Calculated properties

TaS2 (tantalum(IV) sulfide) (R-3m, No. 166) / rev-vdW-DF2 / DOS within ~0.2 eV of EF: 0.495 states/eV per atom / ⟨vF⟩: 5.232 10⁵ m/s / unscreened plasma energy averaged over polarisation directions: 4.625 eV / bare in-plane plasma frequency ωp,ab: 5.558 eV / ħω_p,c: 1.552 eV / orientationally averaged ρλ figure of merit: 13.84 10⁻¹⁶ Ω m²; vs observed: TaS2 (P63/mmc): plasma energy = 2.98 eV (roughly, in the basal plane, from the integrated optical conductivity, on a single crystal), plasma energy = 2.98 eV (single crystal, in the basal plane, in-plane reflectivity)
spinel dizinc stannate / PBE (remark: doubtful: it includes the strain energy of another functional's geometry) / formation energy per atom: -1.5 eV/atom
Na2WO4 (Fd-3m) / PET-OMat-S (machine-learned potential) / average volume per atom: 14 Å³ per atom; vs observed: volume = 13.59 Å³/atom (298 K, diffraction)
wurtzite tin monocarbide / HSE06@PBE / calculated minimum direct energy gap: 1.508 eV
Cs2Mg3N2S (P6/mmm, No. 191) / revPBE / hole effective mass (harmonic mean over directions): 0.438 m0
Mn3Co6Ga2Sb (P-3m1, No. 164) / PBE / DOS within ~0.4 eV of EF: 0.489 states/eV per atom / largest local magnetic moment (spin contribution): 2.962 μ_B
ordered SnS1.75Se0.25 (Cm, No. 8), under uniaxial strain of +2% in the [001] direction, other dimensions fixed / LDA / CBM effective mass: 0.33 m0
PdCo2RuGe2 (P-6m2, No. 187) / PBE (remark: doubtful) / DOS within ~0.2 eV of EF: 1.323 states/eV per atom
HfCl3 (P-31m) / rev-vdW-DF2 / formation energy per atom: -1.8 eV/atom; vs observed: HfCl3 (phase not stated): formation enthalpy = -195 kcal/mol (298 K)
GaAl2 (I4/mmm, No. 139), external pressure of 5 GPa / PET-OMAD-S (machine-learned potential) (remark: without LO-TO splitting) / highest-frequency Γ mode without LO–TO splitting: 315 1/cm
PbMgSeTe (P3m1, No. 156) / PBE (remark: doubtful) / c: 7.791 Å
MoPtMn2 (F-43m) / PBE / DOS within ~0.2 eV of EF: 1.127 states/eV per atom / ⟨vF⟩: 2.506 10⁵ m/s / spin polarization near the Fermi level: -10.32 % / largest local magnetic moment (spin contribution): 3.152 μ_B